DFT results

Compound, Space group, Case, Theory, Computed band gap Eg [eV], measured
Cd2MgSSe2, P-3m1, -, B1WC, 1.29, -
trigonal TiNb3SSe7, "P3m1, no. 156", -, LDA, 0.00, -
tetragonal Fe2Rh5Pt, "I4/mmm, no. 139", (001) in-plane biaxial strain of +3%, OFR2, 0.00, -
Nb2Fe3Co, R-3m, -, MS-PBEl, 0.00, -
triclinic BiTl2FeO6, "P1, no. 1", ↑↑ spin arrangement, PBEsol, 0.00, -
Be2Zn3S3Te2, R3m, +3.6% shear strain between [0001] and [1-100], HSE06, 1.49, -
triclinic Ag4TeSeS6, "P1, no. 1", -, HSE06, 2.26, -
Hf3TiSe8, R-3m, on the lattice of Hf3TiS8, rSCAN, 0.00, -
hexagonal MoNi7, "P-6m2, no. 187", (0001) in-plane biaxial strain of -0.5%, MVS, 0.00, -
K3NiO2, P42/mnm, -, r²SCAN, 0.81, -
orthorhombic K2CuC2O6, "Fdd2, no. 43", at 3 GPa, HSE06, 3.94, -
vacancy-ordered double perovskite Cs2TeBr6, Fm-3m, -, r²SCAN0, 3.59, "optical gap 1.9 eV (powder, absorption edge)"
tetragonal CClN, "I4mm, no. 107", -, LDA, 5.41, -
monoclinic BiAs7S12, "Pm, no. 6", fixed BiAs7Se12 cell, LC-ωPBE, 5.50, -
In2GaBP4, I-42m, -, MS1, 1.21, -
tetragonal Hf4CB, "I41md, no. 109", -, HSE06, 0.00, -